La2ZrO2 (No. 139) by HISS+SOC -> DOS near E_F (about ±0.2 eV) 0.587 states/eV per atom
CdPbBiSb (No. 24) by HSE -> DOS near E_F (about ±0.2 eV) 0.051 states/eV per atom
hexagonal USi2, +1% biaxial strain in the (10-10) plane by GGA-PBEsol -> DOS near E_F (about ±0.2 eV) 1.822 states/eV per atom, ⟨v_F⟩ 1.724 10⁵ m/s, degree of spin polarisation around E_F 44.55 %, maximum local spin moment 1.299 μB, strain energy per atom 1.708 meV atom⁻¹, half-trace of the in-plane stress tensor (compression negative) 1.679 GPa
B2 CoGa (Pm-3m), +1.5% biaxial strain in the (111) plane by r²SCAN -> DOS near E_F (about ±0.2 eV) 0.644 states/eV per atom, ⟨v_F⟩ 2.564 10⁵ m/s, strain energy per atom 6.275 meV atom⁻¹, half-trace of the in-plane stress tensor (compression negative) 5.712 GPa
Ti4MoSi3 (No. 65), at 2 GPa by LAK -> DOS near E_F (about ±0.2 eV) 0.787 states/eV per atom
Ni7Si (No. 225), +2.4% uniaxial strain along [111] by r²SCAN -> DOS near E_F (about ±0.2 eV) 0.908 states/eV per atom, degree of spin polarisation around E_F -59.19 %, maximum local spin moment 0.794 μB
CrOsCo4Al2 (R-3m) by LDA+SOC -> DOS near E_F (about ±0.2 eV) 0.972 states/eV per atom, maximum local spin moment 1.804 μB, max. abs. orbital moment on a single atom 0.074 μB
ZrTiTe4 (No. 10), +2.4% biaxial strain in the (100) plane by DFT-LDA (remark: doubtful: the average over energy may be far from the value at the Fermi level itself, and can even change the other way) -> DOS near E_F (about ±0.2 eV) 0.364 states/eV per atom
Zn2In2GaGe (P1), +1.6% biaxial strain in the (001) plane, other dimensions held by r²SCAN -> DOS near E_F (about ±0.2 eV) 0.322 states/eV per atom, strain energy per atom 4.135 meV atom⁻¹, half-trace of the in-plane stress tensor (compression negative) 2.007 GPa
Ga4NAs3 (Cm) by DFT-LDA -> DOS near E_F (about ±0.2 eV) 0.052 states/eV per atom
TaCo4Cu (F-43m) by r²SCAN -> DOS near E_F (about ±0.2 eV) 0.988 states/eV per atom, degree of spin polarisation around E_F -60.15 %, maximum local spin moment 1.693 μB
MgIrCuZn (No. 47) by optPBE-vdW -> DOS near E_F (about ±0.2 eV) 0.297 states/eV per atom, ⟨v_F⟩ 6.679 10⁵ m/s
Sc2InN (No. 166), +2% uniaxial strain along [0001] by GGA-PBEsol -> DOS near E_F (about ±0.2 eV) 0.525 states/eV per atom, ⟨v_F⟩ 4.433 10⁵ m/s, strain energy per atom 3.832 meV atom⁻¹, axial stress under uniaxial loading (tensile positive) 3.727 GPa
Y2NiZn (No. 11), -0.8% uniaxial strain along [001] by mBEEF -> DOS near E_F (about ±0.2 eV) 0.838 states/eV per atom
Ti6SnBi2 (P-62m) by r2SCAN+SOC (remark: doubtful: the average over energy may be far from the value at the Fermi level itself, and can even change the other way) -> DOS near E_F (about ±0.2 eV) 0.705 states/eV per atom
HgSnBi2 (No. 59) by GGA-PBEsol -> DOS near E_F (about ±0.2 eV) 0.492 states/eV per atom
Ta2MnIn (P4/mmm), on the lattice of Hf2MnIn by AM05 -> DOS near E_F (about ±0.2 eV) 1.422 states/eV per atom, ⟨v_F⟩ 2.212 10⁵ m/s
RhO2 (R-3m), on the lattice of CoO2 by rev-vdW-DF2 -> DOS near E_F (about ±0.2 eV) 1.038 states/eV per atom, ⟨v_F⟩ 1.360 10⁵ m/s, degree of spin polarisation around E_F -17.72 %, maximum local spin moment 0.432 μB
hexagonal FeGe (P6/mmm), -1.5% uniaxial strain along [0001] by GGA-PBEsol -> DOS near E_F (about ±0.2 eV) 0.850 states/eV per atom, degree of spin polarisation around E_F -59.96 %, maximum local spin moment 1.305 μB, strain energy per atom 2.809 meV atom⁻¹, axial stress under uniaxial loading (tensile positive) -3.883 GPa [experimental value: unstrained FeGe (B35-type hexagonal kagome (CoSn type), P6/mmm): ordered moment 1.5 μB (single crystal, for Fe, neutron scattering)]
1T-NbSe2, -1.2% uniaxial strain along [1-100] by HSE06+D3(BJ) -> DOS near E_F (about ±0.2 eV) 0.487 states/eV per atom, ⟨v_F⟩ 5.552 10⁵ m/s
PuPt (No. 221) by PBEsol+SOC -> DOS near E_F (about ±0.2 eV) 2.881 states/eV per atom, maximum local spin moment 4.732 μB, max. abs. orbital moment on a single atom 2.558 μB, relative energy vs. the Cmcm polymorph 61.75 meV atom⁻¹
MnNi2Al (No. 123) by vdW-DF2 -> DOS near E_F (about ±0.2 eV) 0.484 states/eV per atom, ⟨v_F⟩ 3.883 10⁵ m/s, degree of spin polarisation around E_F -37.14 %, maximum local spin moment 3.204 μB
MoRu (No. 166) by rSCAN -> DOS near E_F (about ±0.2 eV) 0.986 states/eV per atom, ⟨v_F⟩ 5.693 10⁵ m/s
Pd5Si3 (No. 65) by r²SCAN -> DOS near E_F (about ±0.2 eV) 0.372 states/eV per atom